First-principles data

crystal & symmetry & case & measured & functional & remark & result \\
\hline
Sc2InN3 & I4/mmm & (110) surface, 4.5 Å film & - & LDA & - & ionization energy 4.3 eV \\
ZnPS$_3$ & C2/m & 2D sheet, 1 layer & - & PBEsol+D3(BJ) & - & electron affinity 3.8 eV \\
PtCoOSe & R3m & (11-20)-oriented surface, 9.4 Å film & - & PBE+U & - & work function 4.9 eV \\
CuInO2 & R3m & (11-20) surface, 3.5 Å film & - & GGA-PBE & - & surface energy 0.5 J/m² \\
SnIn & C2/m & (010)-oriented surface, 10.1 Å film & - & r²SCAN & - & work function 4.1 eV \\
RhCo & P-6m2 & (11-20)-oriented surface, 5.3 Å film & - & GGA-PBEsol & - & density of states within about 0.2 eV of the Fermi level 1.363 states/eV per atom; spin polarisation near the Fermi level -54.65 %; largest spin moment on one atom 2.070 μB \\
PbSnSe$_2$ & R-3m & point defect Se$_\text{Sn}^{0}$, 28-atom cell & - & GGA-PBEsol & - & mean outward shift of the defect site's first shell of neighbours 0.002 Å; largest shift of a host atom 0.271 Å \\
lead iodide (PbI$_2$) & P4$_2$/mnm & (001)-oriented surface, 11.8 Å film & - & GGA-PBEsol & - & surface energy 0.2 J/m² \\
β-Y2Si2O7 & C2/m & (110) surface, 16.1 Å film & - & LDA & - & ionization energy 6.5 eV \\
CaAgP & P-62m & (10-10)-oriented surface, 18.0 Å film & - & GGA-PBEsol & doubtful & work function 2.5 eV \\
chalcopyrite copper indium diselenide & - & (110)-oriented surface, 4.2 Å film & CuInSe2 (I-42d): ionisation energy = 5.65 eV (single crystal, (011) face, photoelectron spectroscopy) & GGA-PBEsol & - & ionization energy 5.4 eV \\
Mg$_3$SSe$_2$ & P3m1 & - & - & GGA-PBE & - & lattice constant a 4.164 Å; lattice constant c 10.22 Å; density 2.846 g/cm³; mean distance to the nearest neighbour 2.526 Å; shortest distance between two atoms 2.465 Å \\
rutile magnesium fluoride & - & (101)-oriented surface, 10.3 Å film & - & PET-MAD-S 1.6 (machine-learned potential) & - & surface energy 0.9 J/m² \\
CdAl$_2$SnSb$_4$ & Cm & - & - & PET-MAD-S 1.6 (machine-learned potential) & - & lowest optical phonon at the zone centre (negative if imaginary) 31.68 cm⁻¹ \\
TiMoAl6 & C2/m & Pb substituting for Mo, 1 in 6 & - & GGA-PBEsol & - & substitution energy 4.1 eV \\
NaAlSi & P4/nmm & - & a = 4.122, c = 7.363 Å (anti-PbFCl type, single crystal, single-crystal XRD) & LDA & - & lattice constant a 4.069 Å; lattice constant c 7.187 Å; density 2.178 g/cm³; mean distance to the nearest neighbour 2.710 Å; shortest distance between two atoms 2.541 Å \\